First-principles data

Li<sub>2</sub>BaPt<sub>2</sub> (space group P4/mmm, tetragonal) / r²SCAN / volume per atom 21 Å^3/atom
LiNb<sub>2</sub>O<sub>4</sub>H (space group R-3m, rhombohedral) / rev-vdW-DF2 / volume per atom 9 Å^3/atom
CsHICl (space group Pbcm, orthorhombic) / r²SCAN+rVV10 / volume per atom 35 Å^3/atom
MgBe<sub>2</sub>Cl<sub>6</sub> (space group Ccce, orthorhombic) / r²SCAN+rVV10 / volume per atom 22 Å^3/atom
KAgSe (space group P4/nmm, tetragonal) / HSE / volume per atom 26 Å^3/atom [measured: volume 25.84 Å³/atom (diffraction)]
SrLuOsH<sub>7</sub> (space group P3m1, trigonal) / r²SCAN / volume per atom 11 Å^3/atom
Na<sub>2</sub>CaCdAs<sub>2</sub> (space group Pmc2<sub>1</sub>, orthorhombic) / r²SCAN / volume per atom 24 Å^3/atom
SiTeS (space group Cc, monoclinic) / r²SCAN+rVV10 / volume per atom 28 Å^3/atom
RbNa<sub>2</sub> (space group Imma, orthorhombic) / GGA-PBEsol / volume per atom 52 Å^3/atom
Sc<sub>3</sub>SnB (space group Pm-3m, cubic) / GGA-PBEsol / volume per atom 19 Å^3/atom [measured: volume 19.10 Å³/atom (diffraction)]
BaCeAg<sub>2</sub>O<sub>4</sub> (space group C2/m, monoclinic) / r²SCAN / volume per atom 20 Å^3/atom
Ba<sub>3</sub>Ge<sub>2</sub>C<sub>6</sub>H<sub>3</sub> (space group P3m1, trigonal) / r²SCAN / volume per atom 16 Å^3/atom